Simulation summary

Crystal; Symmetry; Case; Method; Remark; Result; observed
Si4GeSn3; P2, no. 3; +1% uniaxial strain parallel to [010]; TPSS; -; average DOS within approximately ±0.2 eV of the Fermi level 0.030 states/eV per atom; -
Cu2InGaO4; P-3m1; -; GW (G0W0@PBE); -; calculated band-gap energy 1.63 eV; -
NbVO4; P-42_1m, no. 113; -; DFT (PBE); -; "ρ 5.169 g/cm3; average distance from each atom to its closest neighbor 1.979 Å; a-axis length 4.724 Å; c 5.983 Å; mean distance between the vanadium site and the 6 closest atoms 2.007 Å"; -
TiS2; P63mc; on the lattice of SnS2; DFT (PBE); -; calculated band-gap energy 0.31 eV; unstrained TiS2 (1T, P-3m1): band gap 0.17 eV
Ge2BiGaTe5; P3m1, no. 156; biaxial ε_∥ = -1.5%, (0001) plane; rev-vdW-DF2; -; calculated band-gap energy 0.00 eV; -
SrCdZnAs2; P3m1; +1% biaxial strain in the (0001) plane; HSE06 hybrid DFT; -; calculated band-gap energy 0.87 eV; -
Ga3V3N8; P-6; +1.6% uniaxial strain along [11-20], other dimensions held; DFT (PBEsol); -; "average distance from each atom to its closest neighbor 1.796 Å; minimum distance from V to its nearest neighbors 1.735 Å; maximum first-shell V–neighbour separation r_max 1.878 Å"; -
Ni4Si3Ge; Pm, no. 6; biaxial ε_∥ = -1.5%, (001) plane; PET-OMat-S (machine-learned potential); -; V/N 12.3 Å3/atom; -
4H-Si; -; biaxial ε_∥ = +2%, (11-20) plane; PBE0; -; calculated lowest direct bandgap 2.554 eV; unstrained Si (Fd-3m): smallest direct gap 3.4 eV (298 K, at Γ)
ZnSiO3; Pnma, no. 62; -; DFT (PBEsol); -; conduction-band effective mass 0.32 mₑ; -
ZnAg; P4/mmm, no. 123; -; DFT (PBE); -; "average DOS within approximately ±0.2 eV of the Fermi level 0.234 states/eV per atom; average band velocity magnitude at E_F 14.69 10⁵ m/s"; -
Hf2Ti2C3N; R-3m; +1% biaxial strain in the (0001) plane; DFT (PBEsol); -; ε_zz (z normal to the (0001) plane) -0.511 %; -
ZnO; -; +1% uniaxial strain parallel to [11-20]; DFT (PBE); -; calculated band-gap energy 0.70 eV; unstrained ZnO (hexagonal, P63mc): band gap 3.3 eV
FeGe2; Fmmm, no. 69; biaxial ε_∥ = -2%, (001) plane; DFT (PBEsol); -; total magnetic moment per atom 0.00 μ_B/atom; -
SrY; Cmmm; -; r2SCAN meta-GGA; doubtful; average DOS within approximately ±0.4 eV of the Fermi level 1.581 states/eV per atom; -
GaSc7N8; Cmmm, no. 65; -; PET-OMAD-S (machine-learned potential); -; "modulus of rigidity (Hill average) 149.7 GPa; Young's modulus (Voigt–Reuss–Hill average) 356.2 GPa"; -
Al2GaBN4; Pm, no. 6; -; DFT (PBE); without LO-TO splitting; highest-frequency Γ mode without LO–TO splitting 892 cm⁻¹; -
Cr2ZrN3; Immm, no. 71; -; DFT (PBE); -; formation energy per atom -0.86 eV/atom; -
NiCo5Fe6; Pmmm, no. 47; -; DFT (PBEsol); -; "average DOS within approximately ±0.4 eV of the Fermi level 0.901 states/eV per atom; degree of spin polarisation around E_F -63.68 %; maximum atom-resolved spin moment 2.708 Bohr magnetons"; -
Na2GeO3; Cmc2_1, no. 36; biaxial ε_∥ = +0.75%, (001) plane; DFT (PBEsol); -; "maximum first-shell O–neighbour separation r_max 1.836 Å; ε_zz (z normal to the (001) plane) -0.630 %"; -
Bi2Sn6AuAg; C2, no. 5; -; DFT (PBEsol); -; average DOS within approximately ±0.2 eV of the Fermi level 0.469 states/eV per atom; -
Mg2SSe; P4/mmm, no. 123; +1.5% axial strain along [110] at fixed cross-section; GW (G0W0@PBE); -; calculated lowest direct bandgap 3.492 eV; -
AlGaIn4As6; P3m1, no. 156; biaxial ε_∥ = +2.4%, (0001) plane; DFT (PBEsol); doubtful: the gap is so narrow that the bands may be crossed or inverted; calculated lowest direct bandgap 0.130 eV; -
NaBaF3; Pm-3m; -; WC; -; directionally averaged hole effective mass (harmonic mean) 2.019 mₑ; -
SnHf2GeO8; Cmmm, no. 65; -; r2SCAN meta-GGA; -; V/N 11.6 Å3/atom; -
WRe3O12; Pmm2; -; r2SCAN+rVV10; doubtful; average DOS within approximately ±0.4 eV of the Fermi level 0.311 states/eV per atom; -
ZnHgSe2; P3m1, no. 156; -; PET-OMat-S (machine-learned potential); -; elastic constant C44 17.46 GPa; -
CoNiSn2; Pmma; -; DFT (PBEsol); -; total magnetic moment per atom 0.11 μ_B/atom; -
Al5CuNi3Ir; P4mm, no. 99; -; SevenNet-0 (machine-learned potential); -; formation energy per atom -0.65 eV/atom; -
CrSBr; Pmmn, no. 59; -; DFT (PBE); doubtful; conduction-band effective mass 0.55 mₑ; -
β-Si3N4; P63/m; at 16 GPa; non-SCC DFTB (tight binding); without LO-TO splitting; highest-frequency Γ mode without LO–TO splitting 1273 cm⁻¹; Si3N4 (P63/m) at ambient pressure: highest zone-centre phonon 1047 cm⁻¹ (Raman)
wurtzite AlN; P63mc; at 9 GPa; DFT (PBE); -; ΔV/V -4.198 %; -